Simulation summary

When CrNbCN in R3m (on the lattice of TiNbCN) is calculated with PBE, the average Fermi velocity is 3.888 10⁵ m/s and the maximum local spin moment is 2.184 Bohr magnetons. As measured, RbF (Fm-3m) has a band gap of 10.4 eV. When rock-salt RbF in Fm-3m is calculated with GW (G0W0@PBE), the computed band gap is 8.85 eV. When AlGaV₂Se₈ in C2 (-0.75% biaxial strain in the (001) plane) is calculated with PBEsol, the strain-induced change in total energy is 0.432 meV/atom and the ⟨σ∥⟩ (tension positive) is -0.373 GPa. When Zr₄Co₂In₅ in P2/m (+3% biaxial strain in the (001) plane, other dimensions held) is calculated with PBE, the electronic DOS in a window of about ±0.4 eV centered on the Fermi energy is 0.576 states/eV per atom, the strain-induced change in total energy is 22.34 meV/atom and the ⟨σ∥⟩ (tension positive) is 5.171 GPa. When cubic Heusler Mn₃Ge in Fm3̄m is calculated with LDA (remark: doubtful: it includes the strain energy of another functional's geometry), the E_form is -0.08 eV atom⁻¹. When Hg₄SSe₃ in Pm is calculated with LDA (remark: doubtful: it includes the strain energy of another functional's geometry), the E_form is -0.18 eV atom⁻¹. We ran PBE on SrMg₂As₂ in P3̄m1 (on the lattice of CaMg2As2) and found that its ⟨dNN⟩ is 2.746 angstrom and its mean Sr-site bond distance (CN = 6) is 3.125 angstrom. Measurements on unstrained ZrSe3 (P21/m) find a volume of 23.89 Å³/atom (diffraction). We ran GFN1-xTB (tight binding) on ZrSe3 in P21/m (+1.5% uniaxial strain along [100]) and found that its atomic volume is 22.2 Å³ per atom. We ran LDA on spinel CdFe2O4 in Fd-3m (remark: not the ground state) and found that its magnetic moment is 1.39 μ_B/atom. We ran PBE on Hf₅TiN₆ in P4/mmm (+2% uniaxial strain along [100], other dimensions held) and found that its electronic DOS in a window of about ±0.4 eV centered on the Fermi energy is 0.343 states/eV per atom. We ran MACE-MPA-0+D3(BJ) (machine-learned potential) on KScSn2O6 in P4/mmm and found that its lowest ω_opt(Γ) (< 0 if imaginary) is -265.3 cm^-1. We ran HSEsol on a two-dimensional crystal of Bi₂SSe₂ and found that its EA is 5.14 eV. When TiW in P21/m (+0.5% biaxial strain in the (001) plane) is calculated with EAM (force field) (remark: without LO-TO splitting), the maximum zone-center phonon frequency (no LO-TO splitting) is 304 cm^-1. When Y₂ScAlO₆ in P6̄m2 (at 3 GPa) is calculated with PBE, the computed band gap is 3.13 eV. We ran vdW-DF-cx on Ru3Ni in Immm (at 4.5 GPa) and found that its atomic volume is 12.8 Å³ per atom. When ScGaN₂ in P4/mmm (on the lattice of ScInN2) is calculated with r2SCAN (remark: doubtful), the electronic DOS in a window of about ±0.2 eV centered on the Fermi energy is 0.043 states/eV per atom.